DFT results

C4H5N3O2 (No. 1), +3% [100] uniaxial strain, lateral dimensions fixed | rVV10 (remark: doubtful) | effective mass of electrons 2.66 m0
scheelite-type MoBaO4, biaxial ε∥ = -1.5%, (001) plane | TASK | computed min. direct gap 5.072 eV [measured: MoBaO4 (I41/a): optical gap = 4.43 eV (at an unstated temperature, by optical absorption, on a single crystal)]
GaW4GeC2 (No. 187) | TM | average DOS within approximately ±0.2 eV of the Fermi level 0.470 states/eV per atom
FrRbK2Cl4 (P2/m) | PET-MAD-S 1.6 (machine-learned potential) (remark: without LO-TO splitting) | maximum zone-center phonon frequency (no LO-TO splitting) 149 cm^-1
Ga2AlCu3Te6 (No. 8), Cm chemical order, 40% hetero-pairs | PET-MAD-S 1.6 (machine-learned potential) | arithmetic mean of the Voigt and Reuss shear moduli 21.58 GPa | Hill-averaged Young's modulus 56.64 GPa | max. Γ phonon freq. (computed cell) 347.9 cm^-1 | relative energy E_rel (reference: P31m ordering) -9.370 meV per atom | VRH Poisson's ratio 0.312 | speed of sound (longitudinal, polycrystalline) 3.750 km/s
NiCe (No. 221) | OFR2 | average DOS within approximately ±0.2 eV of the Fermi level 2.529 states/eV per atom | mean Fermi velocity ⟨vF⟩ 1.858 10⁵ m/s | ΔE relative to Cmcm 104.0 meV per atom
MoSe2 (P-6m2) | rev-vdW-DF2 | harmonic average of the effective mass of holes over crystal directions 1.127 m0 [measured: MoSe2 (phase not stated): hole mass = 0.75 m_e (monolayer, spin-resolved, heavier of two spin-split valence bands)]
UAgCu4 (F-43m) | PBEsol (remark: not the ground state) | average volume per atom 14.5 Å³ per atom
Al6N5As (No. 146), +1% biaxial strain parallel to (0001), zero out-of-plane strain | DD-RSH-CAM | computed min. direct gap 3.337 eV
TiTa5Si8 (No. 38) | PET-OMAD-S (machine-learned potential) | E_form -0.44 eV atom⁻¹
Sc2YGe4 (No. 71) | r²SCAN | average volume per atom 20.0 Å³ per atom
Pt2Ge2TeSe (P21), -1% uniaxial strain along [010] | evGW0@r2SCAN | computed band gap Eg 0.91 eV